How well do first-principles methods describe CsGdS2 (R-3m)?

Lattice constant c. Calculations give 23.77 Å with PBEsol. Measurements give 24.041 Å (293 K, diffraction) and 24.043 Å.

Lattice constant a. Calculations give 4.081 Å with PBEsol. Experiment gives 4.117 Å (293 K, diffraction) and 4.116 Å.

Volume. Calculations give 29.87 Å³/atom with HSE06, 29.29 Å³/atom with r2SCAN+rVV10, 28.58 Å³/atom with PBEsol, 29.85 Å³/atom with r²SCAN, 30.15 Å³/atom with PET-OMat-S (machine-learned potential), 29.04 Å³/atom with MACE-MPA-0+D3(BJ) (machine-learned potential) and 30.14 Å³/atom with PBE. In the lab it is 29.41 Å³/atom (293 K, diffraction).